DFT results

Task: estimate the GGA-PBEsol result for Ni4Co2AuIn3 (Pm) (+1.5% biaxial strain in the (001) plane, other dimensions held).
Answer: mean distance to the nearest neighbour 2.470 Å, shortest distance from Co to its first shell of neighbours 2.341 Å and longest distance from Co to its first shell of neighbours 3.092 Å

Q: What does HSE06 hybrid DFT give for SrSb2 (P21/m)?
A: The density of states within about 0.4 eV of the Fermi level is 0.153 states/eV per atom.

Task: estimate the GGA-PBEsol result for ordered Al₀.₄Ga₀.₆P₀.₈As₀.₂ (R3m).
Answer: formation energy -0.44 eV/atom

Task: estimate the AM05+SOC result for Hf₂VS₆ (R-3).
Answer: largest spin moment on one atom 1.024 μB and largest orbital moment on one atom, in size 0.013 μB

Q: What does GGA-PBEsol give for UFe₂Si₂ (I4/mmm) (+2.25% (001) biaxial strain) (remark: doubtful; without LO-TO splitting)?
A: The highest zone-center phonon frequency is 474 cm-1.

Task: estimate the AM05 result for YTaPb (P4/nmm) (at the lattice parameters of YTaGe).
Answer: density of states within about 0.2 eV of the Fermi level 0.826 states/eV per atom

Q: What does DFT-LDA give for Mo4Co3Ir (Pmm2) (at 4 GPa)?
A: The density of states within about 0.2 eV of the Fermi level is 0.930 states/eV per atom.

Task: estimate the HSE06 hybrid DFT result for NbC (P-6m2) (ε_[0001] = -1.6%, uniaxial).
Answer: density of states within about 0.2 eV of the Fermi level 0.585 states/eV per atom

Q: What does MACE-MPA-0 (machine-learned potential) give for Mg₂GdPd (I4/mmm) (remark: doubtful)?
A: The shear modulus (Hill average) is 14.14 GPa, the Young's modulus (Hill average) is 39.51 GPa, the highest zone-centre vibration of the computed cell is 250.2 cm⁻¹, the Poisson's ratio (Hill average) is 0.397, the longitudinal speed of sound in a polycrystal is 3.690 km/s and the transverse speed of sound in a polycrystal is 1.528 km/s.

Q: What does PET-OMat-S (machine-learned potential) give for Si₂CSn (Pmm2)?
A: The volume is 18.2 Å³/atom.

Task: estimate the GGA-PBEsol result for Re₃Pt (Pm-3m).
Answer: formation energy -0.06 eV/atom

Task: estimate the GGA-PBEsol result for Ni2SiO4 (Fd-3m) (-0.5% uniaxial strain along [111]).
Answer: volume 9.2 Å³/atom
As measured, unstrained Ni2SiO4 (Fd-3m) has a volume of 9.30 Å³/atom (296 K, diffraction).

Q: What does HSE06 hybrid DFT give for MoPd₃Rh₅ (Imm2)?
A: The density of states within about 0.2 eV of the Fermi level is 0.654 states/eV per atom.

Task: estimate the r2SCAN-L result for PdNi₂B (Cmcm).
Answer: reflectance at 589 nm 63.63 %, refractive index at 589 nm 2.165, extinction coefficient at 589 nm 3.714, refractive index at 193 nm 1.469 and extinction coefficient at 193 nm 1.786

Q: What does rev-vdW-DF2 give for Zr₂SnS₆ (P-3m1)?
A: The hole mass (harmonic mean over directions) is 0.738 m_e.

Q: What does GGA-PBEsol give for TaNiGa (F-43m)?
A: The computed band gap is 0.25 eV.

Q: What does HSE06 hybrid DFT give for Sc₃ZnC (Cmcm)?
A: The density of states within about 0.2 eV of the Fermi level is 0.766 states/eV per atom.

Q: What does r2SCAN+D3(BJ) give for CH₃Cl₃Sn (Pnma) (under 1 GPa)?
A: The mean electron effective mass is 0.71 m_e.

Q: What does HSE06 hybrid DFT give for FePt₃Ni₂ (P1) (P1 ordering)?
A: The density of states within about 0.4 eV of the Fermi level is 0.346 states/eV per atom, the spin polarisation near the Fermi level is -28.54 % and the largest spin moment on one atom is 3.628 μB.

Task: estimate the MS0 result for Sc₅RuPd₄ (P4/mmm).
Answer: volume 17.6 Å³/atom

Task: estimate the r2SCAN meta-GGA result for ZrSeS (P-4m2).
Answer: computed smallest direct gap 0.386 eV

Q: What does DFT-LDA give for Mg2LaSmCu4 (P-6m2) (+1% uniaxial strain along [0001])?
A: The net magnetic moment is 0.74 μB/atom.

Task: estimate the HSE06 hybrid DFT result for Ba4CuNiF12 (C2/m).
Answer: net magnetic moment 0.17 μB/atom

Task: estimate the HSEsol+SOC result for Hf3Ti2In3 (Immm) (+1.2% shear strain between [001] and [100]).
Answer: density of states within about 0.2 eV of the Fermi level 0.534 states/eV per atom